Computed values

α-titanium | LDA | volume 16 Å³/atom; vs experiment: volume 17.66 Å³/atom (diffraction)
ordered Hf0.5Ti0.5O2 in #109, +3.6% strain along the [001] axis, no transverse cell relaxation | PBEsol | lowest optical phonon at the zone centre (negative if imaginary) -130.8 cm⁻¹
B3As2Sb in #119 | evGW0@r²SCAN | computed band gap 1.5 eV
MnCo3Ga2 in #10 | HSE06 (remark: doubtful: it relaxed to a cell whose proportions differ from the given one's by over 8%) | net magnetic moment 1.5 μB/atom
Cs2InBiCl6 in Fm-3m | r2SCAN | volume 36 Å³/atom
FeMnO3 in #148 | PBEsol | bulk modulus 183 GPa
HfSnO4 in #141 | PBEsol (remark: without LO-TO splitting) | highest zone-center phonon frequency 835 cm-1
ordered Rb0.5K0.5Br in #225 | LAK | volume 33 Å³/atom
CaZn3SeTe3 in #160, (0001) biaxial strain, ε = +1.6% | r2SCAN | volume 31 Å³/atom
Al3P2As in #44, (100) biaxial strain, ε = +1% | r2SCAN | volume 22 Å³/atom
BiPSe3 in #160, external pressure of 3 GPa | optB88-vdW | volume 24 Å³/atom
TiPt2In in #123, constrained to the ScPt2In lattice | SOGGA | lowest optical phonon at the zone centre (negative if imaginary) 76.64 cm⁻¹
ordered CdS0.5Te0.5 in #166, external pressure of 2 GPa | LDA | lowest optical phonon at the zone centre (negative if imaginary) 76.44 cm⁻¹
ZrPd2Zn in #139 | r²SCAN+SOC | volume 16 Å³/atom
tetragonal strontium molybdate, under biaxial strain of +4.5% in the (100) plane, other dimensions fixed | PET-MAD-S 1.6 (machine-learned potential) | energy relative to the unstrained cell 26.57 meV/atom | mean in-plane stress, positive in tension 5.799 GPa
CaGaTaO5 in C2/c | r²SCAN+D3(BJ) | mean electronic relative permittivity 3.888 | long-wavelength refractive index (mean over directions) 1.972
MnRh in #221, (110) biaxial strain, ε = +0.8% | PBEsol | net magnetic moment 2.0 μB/atom
Ba3MgO in #221 | optB88-vdW (remark: without LO-TO splitting) | highest zone-center phonon frequency 138 cm-1
Lu2Si2O7 in C2/m, at 12 GPa | PBE0-1/3 | volume 12 Å³/atom; vs experiment: Lu2Si2O7 (C2/m) at ambient pressure: volume 12.51 Å³/atom (293 K, diffraction)
Sr2Ag2S2Se in C2/m | PBEsol | mean electron effective mass 0.23 m_e
LaRu2SiGeN in #107 | LDA (remark: doubtful: it includes the strain energy of another functional's geometry) | energy of mixing from LaRu2Si2N and LaRu2Ge2N in the I4/mmm structure -0.805 meV/atom
BiTeF in #156, +1.6% strain along the [11-20] axis, no transverse cell relaxation | HSE06+D3 (remark: doubtful: a control may not isolate what it is meant to, or may not be quite as described) | lowest optical phonon at the zone centre (negative if imaginary) 65.77 cm⁻¹
Sc2SbTe in #160 | PBEsol | density of states within about 0.2 eV of the Fermi level 0.662 states/eV per atom | mean Fermi velocity 3.005 10⁵ m/s | shear modulus (Hill average) 37.55 GPa | Young's modulus (Hill average) 95.41 GPa | Drude plasma energy (mean over directions) 2.898 eV | Drude plasma energy (in the basal plane) 3.249 eV
Ag2TeF6 in #148 | rVV10 | elastic constant C33 21.72 GPa | elastic constant C44 7.11 GPa | Poisson's ratio (Hill average) 0.385